Computed values

* GeBi2Te4 (space group No. 160), atomically thin sheet, 2 monolayers: r2SCAN+rVV10 (remark: doubtful) electron affinity 4.22 eV
* (0001) hcp Fe surface (space group No. 194), slab thickness = 7.7 Å: EAM (force field) surface energy 2.27 J/m² [measured: Fe (Im-3m): mean surface energy 2.1 J/m² (generally measured just below the melting point)]
* SnSeO4, sheet: DFT-PBEsol electron affinity 4.56 eV
* (001) RbF surface (space group No. 225), slab thickness = 10.9 Å: DFT-PBEsol ionization potential 5.42 eV
* (100) Pb2SSe surface (space group No. 129), slab thickness = 8.6 Å: DFT-PBEsol mean distance to the nearest neighbour 2.786 Å, distance between the film's outermost nuclei 6.454 Å, shortest distance between two atoms 2.731 Å
* (001) γ-SnF2 surface, slab thickness = 10.2 Å: DFT-HSE06 ionization potential 6.15 eV
* (100) ZrTi5N6 surface (space group No. 12), slab thickness = 6.4 Å: vdW-DF-C09 density of states within about 0.2 eV of the Fermi level 0.360 states/eV per atom
* (010) NbW4 surface (space group No. 69), slab thickness = 4.5 Å: DFT-PBEsol work function 4.67 eV
* RuBr3 (space group No. 193), S atom occupying a Br lattice site, 1 out of 18: rev-vdW-DF2 substitution energy 0.37 eV
* (010) monoclinic Cu2GeS3 surface (space group No. 9), slab thickness = 5.6 Å: PET-OMAD-S (machine-learned potential) surface energy 0.43 J/m²
* alpha-SnO (space group P4/nmm), sheet, 1 layer: PBE+rVV10L electron affinity 2.45 eV [measured: SnO (P4/nmm): electron affinity 3.8 eV (printed film about 4 nm thick, UPS)]
* (110) Ru2PtNi surface (space group No. 99), slab thickness = 5.7 Å: DFT-r2SCAN work function 5.03 eV
* (110) antifluorite Na2Te surface, slab thickness = 10.2 Å: HSE06@PBE calculated smallest direct gap 2.862 eV
* insoluble anhydrite (CaSO4): PET-OMAD-S (machine-learned potential) volume 12.6 Å³ per atom [measured: volume 12.73 Å³/atom (diffraction)]
* Pb4TeS3 (space group No. 221): DFT-PBE volume 29.5 Å³ per atom
* Sn2GeSiO8 (space group No. 82), neutral Si antisite on the Sn site (4-fold site), 24-atom cell, chemical potentials of the pure elements: PET-OMat-S (machine-learned potential) formation energy -0.96 eV
* Fe5Co (space group Cmmm), Ni substituting for Co, 25% Ni: DFT-r2SCAN density of states within about 0.4 eV of the Fermi level 0.627 states/eV per atom, spin polarisation near the Fermi level -56.26 %, net spin moment of the cell 59.32 μB, largest spin moment on one atom 2.853 μB
* KCaCO3F (space group No. 187), neutral native Ca interstitial, 28-atom host supercell: r2SCAN+rVV10 calculated widest gap near the Fermi level 2.627 eV, calculated gap between filled and empty levels 1.730 eV
* (11-20) In2CTe surface (space group No. 160), slab thickness = 5.9 Å: DFT-PBE electron affinity 4.12 eV
* GaB2As3 (space group No. 156), neutral Li in an interstitial position, 24-atom cell, chemical potentials of the pure elements: DFT-r2SCAN (remark: doubtful: it includes the strain energy of another functional's geometry) formation energy 1.15 eV
* Mo2WS6 (space group Cm): GFN1-xTB (tight binding) (remark: doubtful: it relaxed to a cell whose proportions differ from the given one's by over 8%) volume 17.3 Å³ per atom
* GaS, As atom occupying a S lattice site in a sheet, 12.5% As-doped, at an in-plane biaxial strain of +1.2%: DFT-PBE net spin moment of the cell 1 μB, largest spin moment on one atom 0.163 μB
* Zn3In2Te6 (space group No. 156), Cd atom occupying an In lattice site (4-fold site), 1 out of 6: DFT-PBEsol calculated widest gap near the Fermi level 0.299 eV, calculated gap between filled and empty levels 0.000 eV
* Bi3AsSb4Se6Te6 (space group No. 6): PBE+D3(BJ) density 6.947 g/cm³, mean distance to the nearest neighbour 2.920 Å, lattice constant a 7.222 Å, lattice constant b 4.160 Å, lattice constant c 19.47 Å, β of the conventional cell 97.09 °
* hcp Zn: DFT-PBEsol (remark: doubtful: the k-mesh, or the interpolation on it, may be too coarse) volume 14.2 Å³ per atom [measured: volume 15.21 Å³/atom (diffraction)]
* HfNb5N6 (space group No. 187), O atom occupying a N lattice site (site 3 of 3), x_O = 16.7%: TPSS density of states within about 0.4 eV of the Fermi level 0.266 states/eV per atom
* ZrTiSi4 (space group Pmmn), (010) surface, 7.2 Å film: DFT-PBEsol (remark: doubtful: it includes the strain energy of another functional's geometry) surface energy 1.77 J/m²
* Fe2CoNi (space group No. 123): EAM (force field) volume 11.5 Å³ per atom
* alpha-TiCl3, atomically thin sheet, 1L: DFT (LDA) work function 5.27 eV
* VTeSe, atomically thin sheet: DFT (LDA) lattice constant a 3.375 Å, height between the outermost atoms 3.290 Å
* FeCoNi (space group I4mm), (100) surface, 4.9 Å film: DFT (LDA) (remark: doubtful: it includes the strain energy of another functional's geometry) surface energy 3.41 J/m²
* Na4Br3F (space group No. 221): DFT-r2SCAN (remark: doubtful: the cell and its end members may not have kept one structure) energy of mixing from NaF and NaBr in the Fm-3m structure 138.5 meV/atom